DFT results

At the r2SCAN+rVV10 level, the (111) surface plane of SnHf2Sb3 (P-4m2) shows a work function of 4.44 eV. At the r²SCAN level, La3Au2Si2 (Immm) shows a volume of 25.7 Å³ per atom. At the PySCF (B3LYP, small basis) level, the alkoxysilane Me(MeO)SiH2 at 150 °C shows a saddle energy on oxide of 0.99 eV, a reaction energy on oxide of -0.16 eV, a log10 of the selectivity for oxide of 4.36 and a log10 of the slower surface's coated share of -3.88. At the HSE level, CaOHCl (P6_3mc) shows a theoretical least direct gap of 6.98 eV. According to r²SCAN, Ni2ZrY (P2_1/m) has a density of 6.78 g/cm³, an energy above competing phases of 7 meV/atom, a cohesive energy of 5.19 eV/atom and a states at Fermi level of 0.68 per eV per atom. At the r²SCAN level, La2AsO2 (Cmce) shows a volume of 22.5 Å³ per atom. According to r²SCAN, MoS2: monolayer MoS2 with 1 Cl, 1 N and 1 H added, and 1 S removed, structure 10de3e has an energy from the start of -6.11 eV. According to VASP (PBE), Cu/Cu(100) at 270 K and 0.001 ML/s has a terrace barrier of 0.547 eV, a log10 of the islands per cm² of 12.65, a seed left bare at 1 ML of 31.2 % and an atoms swapped into the seed of 0.0 %. At the DFT code (PBEsol) level, SiO2: α-quartz with 1 C, 2 O and 1 H added, and 1 Si removed, in charge state +1, structure 5ee343 shows an energy from the start of -0.82 eV. At the r2SCAN+U level, a neutral O vacancy in SrMnO3 (Pm-3m) (O-rich) shows a defect formation energy of 1.96 eV. According to VASP (PBEsol), a crystal of ZnTe grown at anion share 0 and a temperature of 1000 °C, with arsenic doping of 10^17.9 per cm³ (remark: in holes, at the solubility limit) has a log10 of the doping limit per cm³ of 20.51. According to GGA-PBEsol, mixed CH3/Br-terminated Si(111) (CH3:Br = 2:1) has a grafting energy of -0.0461 eV per site. According to r²SCAN, CaP2O4F4 (C2/c) has a net moment of 0.00 μB per atom. According to HSE, CuBSeS (Pna2_1) has a theoretical least direct gap of 3.15 eV. At the VASP (PBE) level, the NV⁻ center in 3C-SiC with three Sn atoms at back sites under (+0.8, +0.8, 0)% strain shows a zero-field splitting D of 1447 MHz, a contact coupling a of ¹³C at C1 of 55.2 MHz and a dipolar coupling b of ¹³C at C1 of 21.2 MHz. At the r2SCAN, for its lowest face level, Al2Ga4La3Sr (Amm2) shows a surface energy of 0.43 J/m² and a work function of 2.31 eV. At the r2SCAN+rVV10 level, GeTe (P6_3mc) shows a volume of 29.2 Å³ per atom. Experimentally, GeTe (Fm-3m) has a volume of 26.81 Å³/atom (diffraction). According to the study of a defect in HSE06 (on r2SCAN's structures), La incorporated on the Ca sublattice (LaCa) in WCaO4 (I4_1/a) has a dopant donor level below the conduction-band bottom, by HSE06 of 0.75 eV and a defect's deepest level by HSE06, from the nearer band edge of 0.75 eV. According to r²SCAN, the (100) surface plane of monoclinic Ga2O3 has an ionization potential of 7.31 eV. According to VASP (PBE, full mesh), 1.9 micron thick silicon with a doping level of 2E14/cm³ and containing Se-Ga centers has a first level above the valence edge of 0.792 eV, a last level's depth under the conduction edge of 0.363 eV and a log10 of the dark current of -18.2 A/cm². At the r²SCAN level, the (100) surface plane of Hf3P2 (Pnma) shows a work function of 3.97 eV. According to r²SCAN, LaAsS (Pnma) has an energy of formation of -1.90 eV per atom. According to r²SCAN, SnCs2F6 (P-3m1) has an energy of formation of -3.02 eV per atom. According to r²SCAN, Ti5Ta2C2N6 (P1) has a density of 7.55 g/cm³, an energy above competing phases of 69 meV/atom, a cohesive energy of 7.05 eV/atom and a states at Fermi level of 0.23 per eV per atom.